When W substituting for In (site 3 of 3) in In3GaO6 (space group R3) (1 in 12) is calculated with DFT (PBE) (remark: doubtful), the substitution energy is 1.06 eV.
We ran DFT (r2SCAN) on the (11-20) surface plane of ordered ZnSe<sub>0.5</sub>S<sub>0.5</sub> (space group P3m1) (t<sub>film</sub> = 5.8 Å) and found that its electron affinity is 3.28 eV.
We ran DFT (PBEsol) on In<sub>3</sub>Al<sub>3</sub>Sb<sub>4</sub>As<sub>2</sub> (space group Cm) and found that its mean distance from Sb to its 4 nearest neighbours is 2.725 Å.
We ran r2SCAN+D4 on a sheet of Sb2SeTe2 (space group R3m) (1 layer) (remark: doubtful) and found that its ionization potential is 5.05 eV.
We ran SevenNet-0 (machine-learned potential) on zinc blende ZnTe and found that its volume is 29.6 Å³ per atom. When it is measured, the volume is 28.08 Å³/atom (diffraction).
We ran vdW-DF-cx on a (110)-cut slab of CaTe (thickness ~9 Å, Mg replacing the outermost Ca atoms) and found that its calculated smallest direct gap is 0.868 eV.
We ran DFT (r2SCAN) on the (11-20) surface of MnFeNi (space group P3m1) (3.6 Å film) (remark: doubtful) and found that its density of states within about 0.2 eV of the Fermi level is 1.585 states/eV per atom.
When Fe substituting for Ti in NiAs-type TiAs (-0.8% (0001) epitaxial strain, dopant fraction 1/18) is calculated with DFT (PBEsol), the lattice constant a is 3.583 Å, the lattice constant c is 6.071 Å, the mean distance from the doped site to its 6 nearest neighbours is 2.489 Å and the change in volume per atom is -0.685 %.
When the (110) surface of FeAl (space group Pm-3m) (4.0 Å film) is calculated with DFT (LDA) (remark: doubtful: it includes the strain energy of another functional's geometry), the surface energy is 2.36 J/m².
When a (11-20) film of TaC (about 11 Å thick) is calculated with r2SCAN+SOC, the density of states within about 0.2 eV of the Fermi level is 0.523 states/eV per atom.
When Pb<sub>3</sub>ZrTi<sub>2</sub>O<sub>9</sub> (space group Pm) is calculated with DFT (r2SCAN), the lattice constant a is 5.839 Å, the lattice constant b is 3.981 Å, the lattice constant c is 8.983 Å, the density is 7.841 g/cm³, the mean distance to the nearest neighbour is 2.026 Å and the β of the conventional cell is 104.9 °.
When Mg3I5Cl (space group P31m) is calculated with DFT (r2SCAN) (remark: doubtful), the hole mass (harmonic mean over directions) is 0.707 m_e.
We ran DFT (PBEsol) on the (010) surface plane of HfTa<sub>2</sub>C<sub>3</sub> (space group Immm) (t<sub>film</sub> = 6.7 Å) and found that its work function is 3.42 eV.
We ran DFT (PBE) on the (0001) surface of hcp Sc (space group P63/mmc) (7.6 Å film) (remark: doubtful: it includes the strain energy of another functional's geometry) and found that its surface energy is 1.27 J/m².
When the (11-20) surface of HfWC (space group P3m1) (4.6 Å film) is calculated with DFT (PBEsol), the surface energy is 3.14 J/m².
We ran HSE06@PBE on the (100) surface plane of Mg<sub>2</sub>Cd<sub>2</sub>HgTeSe<sub>4</sub> (space group C2) (t<sub>film</sub> = 14.5 Å) (remark: doubtful: the cells may differ in a second way, such as a distortion that only some of them made, so their differences needn't come from the stated change) and found that its ionization potential is 6.25 eV.
We ran DFT (PBEsol) on YGa3Sc6N10 (space group Pm) and found that its hole mass (harmonic mean over directions) is 0.480 m_e and its energy of mixing from Y2Sc3N5 and Ga2Sc3N5 in the C2/m structure is 28.55 meV/atom.
When Nb substituting for Al in B2 AlRu (25% Nb-doped) is calculated with DFT (PBEsol), the density of states within about 0.4 eV of the Fermi level is 0.529 states/eV per atom.
We ran optB88-vdW on Ga substituting for Pd in Li2CdPd (space group Fm-3m) (1 in 8) and found that its density of states within about 0.4 eV of the Fermi level is 0.307 states/eV per atom.
When As substituting for Si (site 2 of 4) in C<sub>3</sub>Si<sub>2</sub> (space group R3m) (substituted fraction x = 1/28) is calculated with DFT (PBEsol), the lattice constant a is 2.989 Å, the lattice constant c is 37.64 Å, the mean distance from the doped site to its 3 nearest neighbours is 1.927 Å and the change in volume per atom is 0.155 %.
When the (11-20) surface plane of Ga<sub>2</sub>AlP<sub>2</sub>As (space group P3m1) (t<sub>film</sub> = 3.9 Å) is calculated with PBE0@PBE, the calculated smallest direct gap is 3.439 eV.
We ran hybrid DFT (HSE06) on anatase TiO<sub>2</sub> (space group I4<sub>1</sub>/amd) and found that its calculated band gap is 3.65 eV. In experiments on it, the band gap is 3.2 eV (anatase).
We ran revPBE on the (0001) surface of Zr3N2 (space group R-3c) (10.4 Å film) (remark: doubtful: it includes the strain energy of another functional's geometry) and found that its surface energy is 2.25 J/m².
We ran DFT (PBE) on TaSbO<sub>4</sub>F<sub>2</sub> (space group I-42m) and found that its hole mass (harmonic mean over directions) is 3.750 m_e.